Si₆Ge₅C (Cm), shear strain of +5.4% between the [001] and [010] directions / HSEsol / calculated band gap: 0.6 eV
In₂GaSb₂P (Imm2) / GGA-PBEsol / calculated band gap: 0.0 eV
AgSe2NbO7 (Cmcm) / PBE+D3(BJ) / calculated band gap: 1.5 eV [expt.: band gap = 3.12 eV (powder, 295 K, diffuse reflectance)]
AgBiPCl, sheet, -1% biaxial strain in its plane / LDA / calculated band gap: 0.0 eV
TaTiW₅Mo (R3m) / LAK / calculated band gap: 0.0 eV
Lu₄NiCd (F-43m) / GGA-PBEsol / calculated band gap: 0.0 eV
Mg₂HfZrO₆ (P4/mmm) / GGA-PBEsol / calculated band gap: 0.7 eV
rock-salt SrS / GW (G0W0 from LDA) / calculated band gap: 4.2 eV [expt.: band gap = 4.1 eV]
Nb₃MoO₆ (R3), biaxial ε∥ = +1%, (0001) plane / r²SCAN / calculated band gap: 0.0 eV
Ag2ClF (P4/mmm) / r2SCANh / calculated band gap: 1.6 eV
Be₂YN₂Cl (P-6m2), biaxial ε∥ = -1.6%, (0001) plane / HSE06@PBE / calculated band gap: 2.0 eV
ordered Ge₀.₅Si₀.₅O₂ (Cmmm), uniaxial ε_[100] = +3%, ε⊥ = 0 / PBE0 / calculated band gap: 5.4 eV
TiSi₃O₈ (C2/m), lattice fixed to that of TiGe₃O₈ / vdW-DF2 / calculated band gap: 1.3 eV
CsF, sheet, on the lattice of TlF / HSE06@PBE / calculated band gap: 5.1 eV
wurtzite ZnO (P6₃mc) / LDA / calculated band gap: 0.7 eV [expt.: band gap = 3.2 eV (bulk)]
Sr₂FeNbO₆ (P4/mmm) / HSE03 / calculated band gap: 0.0 eV [expt.: Sr2FeNbO6 (cubic double perovskite, Fm-3m): band gap = 2.06 eV]
InAlAsSb (Pmm2), biaxial ε∥ = +1%, (001) plane / GGA-PBE (remark: doubtful: the gap is so narrow that the bands may be crossed or inverted) / calculated band gap: 0.1 eV
MoGeSi (Cmmm) / optB88-vdW / calculated band gap: 0.0 eV
Ga₂AlAs₃ (P3m1), biaxial ε∥ = -1.5%, (0001) plane / PBE0@PBE / calculated band gap: 2.4 eV
ordered In₀.₅Al₀.₅N (P3m1), P3m1 configuration, 50% heteroatomic pairs / GGA-PBE / calculated band gap: 0.9 eV [expt.: In0.5Al0.5N (alloy, wurtzite, P63mc): optical gap = 2.56 eV (film, sputtered on sapphire, degenerate n-type 10^20-10^21 cm-3, Burstein-Moss shifted)]
w-AlN, shear strain of +0.75% between the [0001] and [1-100] directions / GW (G0W0 from PBE) / calculated band gap: 5.8 eV [expt.: unstrained AlN (2H, P63mc): band gap = 6.2 eV (300 K)]
CuPt-ordered In₀.₅Ga₀.₅As (R3m) / HSE / calculated band gap: 0.5 eV [expt.: In0.5Ga0.5As (alloy, F-43m): band gap = 0.72 eV (polycrystal, 300 K, direct, n = 5e16 to 2.5e18 cm-3, photoconductivity)]
Pt₃S₄Se₂ (P-3m1) / PBE+D3(BJ) / calculated band gap: 0.0 eV
rock-salt GaN (Fm-3m) / PW91 / calculated band gap: 0.4 eV [expt.: GaN (P63mc): band gap = 3.39 eV (bulk)]
HgSO4 (Pmn21) / PBEsol+D3(BJ) / calculated band gap: 1.6 eV [expt.: band gap = 4.13 eV (298 K, UV-Vis-NIR transmittance)]
2H-WSe₂ (P6₃/mmc), uniaxial strain ε = -1.2% along [0001] / r²SCAN / calculated band gap: 0.9 eV [expt.: unstrained WSe2 (layer-type, P63/mmc): band gap = 1.2 eV]
ordered Ta₀.₅Nb₀.₅Al₃ (P4/mmm), under biaxial strain of +1% in the (001) plane, other dimensions fixed / WC / calculated band gap: 0.0 eV
Sn₄As₃ (R-3m), uniaxial strain ε = +1.2% along [1-100] / GGA-PBEsol / calculated band gap: 0.0 eV [expt.: unstrained Sn4As3 (laitakarite type, R-3m): band gap = 0 eV (a metal, no gap)]
CsSrBr3 (Pnma), +3% biaxial strain in the (001) plane, other dimensions held / PBE0@PBE / calculated band gap: 6.2 eV
Pb₂ZrTiS₆ (Amm2) / GW (G0W0 from PBE) / calculated band gap: 1.3 eV
Sn₃Ta₃C₄Ge₂ (P3m1) / LDA / calculated band gap: 0.0 eV
MoRu₂IrO₈ (Pmmm) / GGA-PBEsol / calculated band gap: 0.0 eV